Formula; Symmetry; Case; measured; Method; Remark; Result
Sr3Hg2P4; C2/m; -; -; r2SCAN meta-GGA; -; "G_VRH 30.56 GPa; Young's modulus (Voigt–Reuss–Hill average) 77.22 GPa; polycrystalline Poisson's ratio ν (Hill average) 0.263; vL (polycrystal) 4.035 km s⁻¹; speed of sound (shear waves, polycrystal) 2.287 km s⁻¹; Debye temperature from elastic constants 259.4 K"
TiNb2TaC4; P2/m, monoclinic; -; -; PET-OMat-S (machine-learned potential); -; "G_VRH 170.4 GPa; Young's modulus (Voigt–Reuss–Hill average) 426.2 GPa; polycrystalline Poisson's ratio ν (Hill average) 0.251; vL (polycrystal) 7.691 km s⁻¹; speed of sound (shear waves, polycrystal) 4.436 km s⁻¹; Debye temperature from elastic constants 657.5 K"
Zr4CoNiGe2Si2; Cm; -; -; PET-OMat-S (machine-learned potential); -; "G_VRH 80.09 GPa; Young's modulus (Voigt–Reuss–Hill average) 202.7 GPa; polycrystalline Poisson's ratio ν (Hill average) 0.266; vL (polycrystal) 6.039 km s⁻¹; speed of sound (shear waves, polycrystal) 3.412 km s⁻¹; Debye temperature from elastic constants 443.7 K"
LaCdPSe; R-3m, rhombohedral; on the lattice of LaCdPS; -; r2SCAN meta-GGA; -; "G_VRH 25.52 GPa; Young's modulus (Voigt–Reuss–Hill average) 68.55 GPa; second-order elastic constant C11 106.2 GPa; second-order elastic constant C12 61.72 GPa; second-order elastic constant C13 57.28 GPa"
Au2Ni3B2; C2/m; -; -; PET-OMat-S (machine-learned potential); -; "G_VRH 58.34 GPa; Young's modulus (Voigt–Reuss–Hill average) 158.1 GPa; polycrystalline Poisson's ratio ν (Hill average) 0.355; vL (polycrystal) 4.552 km s⁻¹; speed of sound (shear waves, polycrystal) 2.159 km s⁻¹; Debye temperature from elastic constants 323.1 K"
ordered Mo0.5W0.5Al3; C2/m, monoclinic; -; -; MACE-MPA-0 (machine-learned potential); doubtful: it relaxed to a cell whose proportions differ from the given one's by over 8%; "G_VRH 76.74 GPa; Young's modulus (Voigt–Reuss–Hill average) 196.9 GPa; polycrystalline Poisson's ratio ν (Hill average) 0.283; vL (polycrystal) 6.317 km s⁻¹; speed of sound (shear waves, polycrystal) 3.475 km s⁻¹; Debye temperature from elastic constants 473.7 K"
RbBe4As3; P4/mmm, tetragonal; -; -; DFT (PBEsol); -; "G_VRH 33.64 GPa; Young's modulus (Voigt–Reuss–Hill average) 81.97 GPa; second-order elastic constant C11 137.5 GPa; second-order elastic constant C12 6.26 GPa; second-order elastic constant C13 21.96 GPa"
Nb2Co2SiGe; P-4m2; -; -; MACE-MPA-0 (machine-learned potential); -; "G_VRH 81.56 GPa; Young's modulus (Voigt–Reuss–Hill average) 215.0 GPa; second-order elastic constant C11 306.1 GPa; second-order elastic constant C12 138.5 GPa; second-order elastic constant C13 146.1 GPa; second-order elastic constant C33 297.2 GPa"
Hg3Cu7; C2/m; -; -; PET-MAD-S 1.6 (machine-learned potential); -; "G_VRH 29.74 GPa; Young's modulus (Voigt–Reuss–Hill average) 82.04 GPa; polycrystalline Poisson's ratio ν (Hill average) 0.379; vL (polycrystal) 3.545 km s⁻¹; speed of sound (shear waves, polycrystal) 1.564 km s⁻¹; Debye temperature from elastic constants 216.6 K"
UPt2Si2; I4/mmm, tetragonal; -; -; PET-OMat-S (machine-learned potential); doubtful: the cell is unstable against strain in DFT; "G_VRH 39.43 GPa; Young's modulus (Voigt–Reuss–Hill average) 108.5 GPa; polycrystalline Poisson's ratio ν (Hill average) 0.376; vL (polycrystal) 3.855 km s⁻¹; speed of sound (shear waves, polycrystal) 1.718 km s⁻¹; Debye temperature from elastic constants 224.4 K"
ordered SnS0.25Se0.5Te0.25; P4/mmm, tetragonal; -; -; MACE-MPA-0 (machine-learned potential); -; "G_VRH 16.39 GPa; Young's modulus (Voigt–Reuss–Hill average) 44.00 GPa; second-order elastic constant C11 73.11 GPa; second-order elastic constant C12 50.10 GPa; second-order elastic constant C13 16.43 GPa; second-order elastic constant C33 106.3 GPa"
Rb3K2LiP2; R-3m; -; -; r2SCAN meta-GGA; -; "G_VRH 8.09 GPa; Young's modulus (Voigt–Reuss–Hill average) 20.89 GPa; second-order elastic constant C11 34.33 GPa; second-order elastic constant C12 12.84 GPa; second-order elastic constant C13 3.85 GPa"
Cs2MgH4; I4/mmm, tetragonal; -; -; AM05; -; "G_VRH 12.67 GPa; Young's modulus (Voigt–Reuss–Hill average) 29.65 GPa; second-order elastic constant C11 38.54 GPa; second-order elastic constant C12 9.89 GPa; second-order elastic constant C13 5.34 GPa"
Hf4Mn; Ibam, orthorhombic; -; -; PET-OMat-S (machine-learned potential); -; "G_VRH 20.14 GPa; Young's modulus (Voigt–Reuss–Hill average) 56.05 GPa; polycrystalline Poisson's ratio ν (Hill average) 0.391; vL (polycrystal) 3.013 km s⁻¹; speed of sound (shear waves, polycrystal) 1.273 km s⁻¹; Debye temperature from elastic constants 156.5 K"
Sr2Ca2AsBiO; I4mm, tetragonal; -; -; SevenNet-0+D3(BJ) (machine-learned potential); -; "G_VRH 18.51 GPa; Young's modulus (Voigt–Reuss–Hill average) 48.66 GPa; second-order elastic constant C11 78.49 GPa; second-order elastic constant C12 34.73 GPa; second-order elastic constant C13 30.96 GPa; second-order elastic constant C33 52.36 GPa"
ZnMn2TiO6; R3; -; -; DFT (PBEsol); -; "G_VRH 64.38 GPa; Young's modulus (Voigt–Reuss–Hill average) 172.2 GPa; second-order elastic constant C11 308.8 GPa; second-order elastic constant C12 140.6 GPa; second-order elastic constant C13 113.8 GPa; second-order elastic constant C33 246.8 GPa"
Co2Pt7; Fmmm, orthorhombic; -; -; PET-OMat-S (machine-learned potential); -; "G_VRH 79.78 GPa; Young's modulus (Voigt–Reuss–Hill average) 213.0 GPa; polycrystalline Poisson's ratio ν (Hill average) 0.335; vL (polycrystal) 4.157 km s⁻¹; speed of sound (shear waves, polycrystal) 2.072 km s⁻¹; Debye temperature from elastic constants 282.4 K"
cubic potassium tantalum oxide; -; -; shear modulus 124 GPa, Young's modulus 316 GPa, C11 431 GPa (cubic, single crystal, 298 K), C12 103 GPa (cubic, single crystal, 298 K), C44 109 GPa (at room temperature), Poisson's ratio 0.27; PET-OMat-S (machine-learned potential); -; "G_VRH 120.7 GPa; Young's modulus (Voigt–Reuss–Hill average) 297.1 GPa; second-order elastic constant C11 406.8 GPa; second-order elastic constant C12 73.14 GPa; second-order elastic constant C44 96.92 GPa; polycrystalline Poisson's ratio ν (Hill average) 0.231"
Mn6S3SeTe2; Cm, monoclinic; -; -; PET-OMat-S (machine-learned potential); -; "G_VRH 11.99 GPa; Young's modulus (Voigt–Reuss–Hill average) 32.65 GPa; polycrystalline Poisson's ratio ν (Hill average) 0.361; vL (polycrystal) 3.682 km s⁻¹; speed of sound (shear waves, polycrystal) 1.716 km s⁻¹; Debye temperature from elastic constants 194.6 K"
neptunium(III) fluoride (NpF3); P63/m, hexagonal; -; -; SevenNet-0+D3(BJ) (machine-learned potential); -; "G_VRH 22.33 GPa; Young's modulus (Voigt–Reuss–Hill average) 59.07 GPa; second-order elastic constant C11 69.66 GPa; second-order elastic constant C12 43.80 GPa; second-order elastic constant C13 41.56 GPa; second-order elastic constant C33 118.6 GPa"
BeAl2SiN4; I-42m; -; -; DFT (PBEsol); -; "G_VRH 136.9 GPa; Young's modulus (Voigt–Reuss–Hill average) 337.8 GPa; second-order elastic constant C11 311.7 GPa; second-order elastic constant C12 154.0 GPa; second-order elastic constant C13 157.9 GPa"
RuBi2AlO6; R-3; -; -; MACE-MPA-0 (machine-learned potential); -; "G_VRH 46.92 GPa; Young's modulus (Voigt–Reuss–Hill average) 123.7 GPa; polycrystalline Poisson's ratio ν (Hill average) 0.318; vL (polycrystal) 4.461 km s⁻¹; speed of sound (shear waves, polycrystal) 2.304 km s⁻¹; Debye temperature from elastic constants 334.9 K"
C48H20I4; P-1, triclinic; -; -; PET-MAD-S 1.6+D3(BJ) (machine-learned potential); -; "G_VRH 4.51 GPa; Young's modulus (Voigt–Reuss–Hill average) 11.81 GPa; polycrystalline Poisson's ratio ν (Hill average) 0.309"
Pb3SnSeTe3; R3m, rhombohedral; -; -; MACE-MPA-0 (machine-learned potential); -; "G_VRH 18.34 GPa; Young's modulus (Voigt–Reuss–Hill average) 47.00 GPa; second-order elastic constant C11 61.86 GPa; second-order elastic constant C12 21.89 GPa; second-order elastic constant C13 26.80 GPa; second-order elastic constant C33 48.91 GPa"
PtAu4Mg4; I4/mmm, tetragonal; -; -; EAM (force field); doubtful: it relaxed to a cell whose proportions differ from the given one's by over 8%; "G_VRH 19.14 GPa; Young's modulus (Voigt–Reuss–Hill average) 53.53 GPa; second-order elastic constant C11 119.0 GPa; second-order elastic constant C12 56.28 GPa; second-order elastic constant C13 83.35 GPa; second-order elastic constant C33 113.5 GPa"
HgBiP; R3m; -; -; HSE06 hybrid DFT; doubtful: it relaxed to a cell whose proportions differ from the given one's by over 8%; "G_VRH 7.55 GPa; Young's modulus (Voigt–Reuss–Hill average) 19.36 GPa; second-order elastic constant C11 54.31 GPa; second-order elastic constant C12 15.70 GPa; second-order elastic constant C13 9.58 GPa; second-order elastic constant C33 8.85 GPa"
V2SiN2S2; P-6m2, hexagonal; -; -; PET-MAD-S 1.6 (machine-learned potential); -; "G_VRH 139.5 GPa; Young's modulus (Voigt–Reuss–Hill average) 338.5 GPa; second-order elastic constant C11 400.1 GPa; second-order elastic constant C12 133.7 GPa; second-order elastic constant C13 83.39 GPa; second-order elastic constant C33 374.3 GPa"
CsBe4As3; P4/mmm, tetragonal; -; -; DFT (PBEsol); -; "G_VRH 36.28 GPa; Young's modulus (Voigt–Reuss–Hill average) 87.47 GPa; second-order elastic constant C11 132.9 GPa; second-order elastic constant C12 7.23 GPa; second-order elastic constant C13 24.08 GPa"
La2MnCo3As4; P-4m2, tetragonal; -; -; SevenNet-0 (machine-learned potential); -; "G_VRH 35.06 GPa; Young's modulus (Voigt–Reuss–Hill average) 94.47 GPa; second-order elastic constant C11 150.8 GPa; second-order elastic constant C12 88.39 GPa; second-order elastic constant C13 79.33 GPa; second-order elastic constant C33 133.9 GPa"
K4ThO4; C2/m; -; -; SevenNet-l3i5+D3(BJ) (machine-learned potential); -; "G_VRH 19.45 GPa; Young's modulus (Voigt–Reuss–Hill average) 49.30 GPa; polycrystalline Poisson's ratio ν (Hill average) 0.267; vL (polycrystal) 3.889 km s⁻¹; speed of sound (shear waves, polycrystal) 2.192 km s⁻¹; Debye temperature from elastic constants 264.8 K"
Li2Cd2PSb; R3m; -; -; BEEF-vdW; -; "G_VRH 22.69 GPa; Young's modulus (Voigt–Reuss–Hill average) 57.66 GPa; second-order elastic constant C11 72.10 GPa; second-order elastic constant C12 28.55 GPa; second-order elastic constant C13 23.25 GPa; second-order elastic constant C33 83.00 GPa"
bismuth oxide fluoride (BiOF); R-3m, rhombohedral; on the lattice of HoOF; -; SevenNet-0 (machine-learned potential); -; "G_VRH 34.64 GPa; Young's modulus (Voigt–Reuss–Hill average) 99.23 GPa; second-order elastic constant C11 291.9 GPa; second-order elastic constant C12 233.3 GPa; second-order elastic constant C13 213.9 GPa; second-order elastic constant C33 297.4 GPa"